Computed values

According to N12-SX, tetragonal Ag2BGaO4 in I-4 ((001)-plane biaxial strain: +0.75%) has a cell volume per atom of 11.4 Å3/atom. At the HSE06+D3(BJ) level, orthorhombic Br3Hg2I in Pmm2 shows a cell volume per atom of 33.6 Å3/atom. According to PBEsol+D3, rhombohedral BeCd3S3Te in R3m has a cell volume per atom of 23.0 Å3/atom. According to HSE, Y3PtNi2 in P4/mmm has a cell volume per atom of 19.9 Å3/atom. As measured, unstrained Sn (Fd-3m) has a volume of 34.19 Å³/atom (diffraction). At the PET-MAD-S 1.6 (machine-learned potential) level, gray tin (Sn) (uniaxially strained by -1% along [110]) shows a cell volume per atom of 35.5 Å3/atom. According to rMS-RPBEl, trigonal Ag2Al3Cu in P3m1 has a cell volume per atom of 15.7 Å3/atom. In experiments on GaTi3 (P63/mmc), the volume is 16.54 Å³/atom (diffraction). According to LDA, orthorhombic GaTi3 in Pmmn has a cell volume per atom of 15.3 Å3/atom. At the HSE level, monoclinic AsCd2Ge2P3 in C2 (uniaxially strained by +1% along [100]) shows a cell volume per atom of 23.3 Å3/atom. When unstrained AgAlS2 (P3m1) is measured, the volume is 18.14 Å³/atom (diffraction). At the PET-OMAD-S+D3(BJ) (machine-learned potential) level, trigonal AgAlS2 in P3m1 ((11-20)-plane biaxial strain: -1.6%) shows a cell volume per atom of 17.0 Å3/atom. In experiments on O3Sb2 (Pccn), the volume is 16.50 Å³/atom (diffraction). According to MACE-MPA-0 (machine-learned potential), valentinite (O3Sb2) has a cell volume per atom of 18.8 Å3/atom. At the rVV10 level, PtSn2S5Se in P3m1 shows a cell volume per atom of 22.6 Å3/atom. At the HSE level, tetragonal FeNi2Ta in I4/mmm shows a cell volume per atom of 12.7 Å3/atom. At the GGA-PBEsol level, tetragonal Co4PdSc5 in P4/mmm shows a cell volume per atom of 15.1 Å3/atom. At the GGA-PBEsol level, trigonal AlAs2In3Sb2 in P3m1 (uniaxially strained by +1% along [0001]) shows a cell volume per atom of 30.0 Å3/atom. According to BEEF-vdW, Si3GeO8 in Pmmm has a cell volume per atom of 8.5 Å3/atom. At the WC level, K2LiP in R3m shows a cell volume per atom of 31.5 Å3/atom.